With LDA, we obtain for HfZrCN (P4mm) a density of states N(E) averaged over approximately E_F ± 0.2 eV of 0.208 states/eV per atom. Calculations on La3ScBiSb3 (Amm2) with r2SCAN yield a density of states N(E) averaged over approximately E_F ± 0.2 eV of 0.103 states/eV per atom. With r2SCAN, we obtain for KCaHf2O6 (Cmmm) a density of states N(E) averaged over approximately E_F ± 0.2 eV of 0.656 states/eV per atom. With TPSS, we obtain for Sc4AsSe4 (C2/m) a density of states N(E) averaged over approximately E_F ± 0.2 eV of 0.275 states/eV per atom. Calculations on Y2Ru3Au (R-3m) with LDA yield a density of states N(E) averaged over approximately E_F ± 0.2 eV of 1.137 states/eV per atom. With rev-vdW-DF2+U, we obtain for Sc2TiO (P63/mmc) a density of states N(E) averaged over approximately E_F ± 0.2 eV of 0.788 states/eV per atom. Calculations on Ti2Ag (I4/mmm) (-0.75% uniaxial strain along [100]) with r2SCAN yield a density of states N(E) averaged over approximately E_F ± 0.2 eV of 0.629 states/eV per atom, a Fermi-surface average of v_F of 3.548 10⁵ m/s, a ΔE vs. the undeformed cell of 0.529 meV per atom and a uniaxial normal stress (compression negative) of -0.818 GPa. Calculations on Ti6CoNi (P-6m2) with SCAN yield a density of states N(E) averaged over approximately E_F ± 0.2 eV of 1.360 states/eV per atom. With PBEsol, we obtain for CoAl7 (Fm-3m) a density of states N(E) averaged over approximately E_F ± 0.2 eV of 0.494 states/eV per atom. Calculations on Zr2GeAs3 (P-4m2) with LDA yield a density of states N(E) averaged over approximately E_F ± 0.2 eV of 0.331 states/eV per atom. Calculations on MgCuSn2 (Cmcm) with revTPSS yield a density of states N(E) averaged over approximately E_F ± 0.2 eV of 0.395 states/eV per atom. With TASK, we obtain for WVS4 (Cm) a density of states N(E) averaged over approximately E_F ± 0.2 eV of 0.397 states/eV per atom. Calculations on Ti4AlC2O (P-6m2) with PBEsol yield a density of states N(E) averaged over approximately E_F ± 0.2 eV of 0.367 states/eV per atom, an arithmetic mean of the Voigt and Reuss shear moduli of 138.7 GPa, a Hill-averaged Young's modulus of 331.9 GPa, a second-order elastic constant C11 of 386.1 GPa, a second-order elastic constant C12 of 85.65 GPa and a second-order elastic constant C13 of 86.67 GPa. With LDA, we obtain for CrNi3 (Pmmm) ((001) plane strained biaxially by +0.5%) a density of states N(E) averaged over approximately E_F ± 0.2 eV of 1.255 states/eV per atom, a Fermi-surface average of v_F of 2.550 10⁵ m/s, a maximum site-projected spin moment of 0.001 μB, a ΔE vs. the undeformed cell of 0.921 meV per atom and a direction-averaged in-plane stress σ_ip (positive for tension) of 2.854 GPa. Calculations on Sb (Im-3m) (at 4 GPa) with GW (G0W0 from PBE) yield a density of states N(E) averaged over approximately E_F ± 0.2 eV of 0.573 states/eV per atom and a Fermi-surface average of v_F of 15.32 10⁵ m/s. Calculations on ZrNbGe (P4/nmm) with mBEEF yield a density of states N(E) averaged over approximately E_F ± 0.2 eV of 0.411 states/eV per atom. With mTASK, we obtain for Ti3TaNb2GeSi2 (Amm2) a density of states N(E) averaged over approximately E_F ± 0.2 eV of 0.648 states/eV per atom. With LDA, we obtain for CrVMoN3 (P3m1) (on the lattice of CrVZrN3) (remark: doubtful) a density of states N(E) averaged over approximately E_F ± 0.2 eV of 0.672 states/eV per atom, a degree of spin polarisation around E_F of -22.00 % and a maximum site-projected spin moment of 1.813 μB. With r2SCAN, we obtain for Co4N (Pm-3m) (at 16 GPa) a density of states N(E) averaged over approximately E_F ± 0.2 eV of 0.986 states/eV per atom, a degree of spin polarisation around E_F of -79.64 % and a maximum site-projected spin moment of 2.064 μB. Measurements on Co4N (Pm-3m) find an ordered moment of 1.43 μB (film, for Co, 300 K, XMCD). Calculations on Pb2CGe (R3m) (+1.5% uniaxial strain along [0001]) with PBEsol yield a density of states N(E) averaged over approximately E_F ± 0.2 eV of 0.279 states/eV per atom, a Fermi-surface average of v_F of 5.683 10⁵ m/s, a ΔE vs. the undeformed cell of 1.270 meV per atom and a uniaxial normal stress (compression negative) of 1.011 GPa. Calculations on CdZn4Se5 (I4/mmm) with PBEsol yield a density of states N(E) averaged over approximately E_F ± 0.2 eV of 0.331 states/eV per atom. With r2SCAN+D3(BJ), we obtain for VMoS2Te2 (R3m) (fixed WMoS2Te2 cell) a density of states N(E) averaged over approximately E_F ± 0.2 eV of 0.216 states/eV per atom, a degree of spin polarisation around E_F of -29.57 % and a maximum site-projected spin moment of 0.988 μB. With r2SCAN, we obtain for Ta2Nb2VC5 (R3m) (+1.5% biaxial strain parallel to (0001), zero out-of-plane strain) a density of states N(E) averaged over approximately E_F ± 0.2 eV of 0.378 states/eV per atom and a direction-averaged in-plane stress σ_ip (positive for tension) of 10.36 GPa. With OFR2, we obtain for LaPd4Al3 (R-3m) a density of states N(E) averaged over approximately E_F ± 0.2 eV of 0.475 states/eV per atom. With r2SCAN, we obtain for Cs2NaSmCl6 (Fm-3m) (at 4 GPa) a density of states N(E) averaged over approximately E_F ± 0.2 eV of 0.818 states/eV per atom, a degree of spin polarisation around E_F of 100 % and a maximum site-projected spin moment of 4.963 μB. With r2SCAN+rVV10, we obtain for Mo2TiSe3Te3 (Cm) (on the lattice of Hf2TiSe3Te3) a density of states N(E) averaged over approximately E_F ± 0.2 eV of 0.496 states/eV per atom. Calculations on BaZnSb2 (I4/mmm) with vdW-DF2 yield a density of states N(E) averaged over approximately E_F ± 0.2 eV of 0.222 states/eV per atom. With r2SCAN, we obtain for InGa3AsSb3 (P3m1) (fixed InGa3PSb3 cell) a density of states N(E) averaged over approximately E_F ± 0.2 eV of 0.049 states/eV per atom. Calculations on Mn6NiBi2 (P-62m) ((10-10) plane strained biaxially by -3%) with optB88-vdW yield a density of states N(E) averaged over approximately E_F ± 0.2 eV of 0.527 states/eV per atom and a maximum site-projected spin moment of 3.845 μB. Calculations on ZnPbH6 (R-3m) (on the lattice of NiPbH6) with vdW-DF-cx yield a density of states N(E) averaged over approximately E_F ± 0.2 eV of 0.180 states/eV per atom. With HSE06, we obtain for Fe6GaTl (P4/mmm) ((001) plane strained biaxially by +0.75%) a density of states N(E) averaged over approximately E_F ± 0.2 eV of 0.377 states/eV per atom, a degree of spin polarisation around E_F of -36.88 % and a maximum site-projected spin moment of 2.989 μB. With PBEsol+SOC, we obtain for U2NBiSe2 (P-4m2) a density of states N(E) averaged over approximately E_F ± 0.2 eV of 1.607 states/eV per atom, a maximum site-projected spin moment of 1.795 μB and a largest absolute orbital contribution to an atom's magnetic moment of 2.311 μB.